formula & space group & functional & volume [Å³ per atom] & measured \\
\hline
Ge1 Si1 Ti2 & C2/m, no. 12 & GGA-PBE & 15 & - \\
Cd3 Te4 Zn1 & P$\bar{4}$3m, no. 215 & bond-order (force field) & 32 & - \\
3C-SiC & F-43m & MACE-MPA-0+D3(BJ) (machine-learned potential) & 10 & volume 10.35 Å³/atom (diffraction) \\
In1 Se1 Te1 Y1 & R3m, no. 160 & PET-OMat-S (machine-learned potential) & 32 & - \\
Si3GeO8 & P3m1 & r2SCAN+D3(BJ) & 18 & - \\
L12 TiPd$_3$ & - & MACE-MPA-0 (machine-learned potential) & 15 & volume 13.94 Å³/atom (diffraction) \\
O7 Sc1 Si2 Y1 & C2, no. 5 & GGA-PBE & 12 & - \\
LaPd5 & P6/mmm & PET-OMat-S (machine-learned potential) & 19 & volume 17.97 Å³/atom (diffraction) \\